DFT results

HSE06 run on TiAl intermetallic (space group #63) finished: theoretical band gap = 0.00 eV; vs measured: TiAl (P4/mmm): band gap 0 eV (metallic, no gap)
optB88-vdW run on Ge5SSeTe3 (space group #8) (remark: doubtful: it includes the strain energy of another functional's geometry) finished: formation energy = -0.16 eV per atom
r2SCAN run on barium strontium ruthenium oxide Ba2SrRuO6 (space group #148) (remark: not the ground state) finished: theoretical band gap = 0.00 eV
TM run on platinum cobalt germanide PtCo3Ge2 (space group #99) finished: density of states within about 0.4 eV of the Fermi level = 0.876 states/eV per atom, spin polarisation near the Fermi level = -59.22 %, largest spin moment on one atom = 1.455 μB
MS0 run on Nb2Ru (space group P-3m1), at 8 GPa finished: density of states within about 0.2 eV of the Fermi level = 0.416 states/eV per atom
r2SCAN run on kesterite MgCu2SnSe4, [110]–[001] shear strain: +4.5% finished: theoretical band gap = 0.21 eV
LDA run on RbKAu2SeS (space group #38) finished: volume = 27.1 Å³ per atom
PET-OMAD-S (machine-learned potential) run on CuBS2 (space group #122) finished: shear modulus (Hill average) = 63.51 GPa, Young's modulus (Hill average) = 162.3 GPa, elastic constant C11 = 183.8 GPa, elastic constant C12 = 95.07 GPa, elastic constant C13 = 92.54 GPa, elastic constant C33 = 169.2 GPa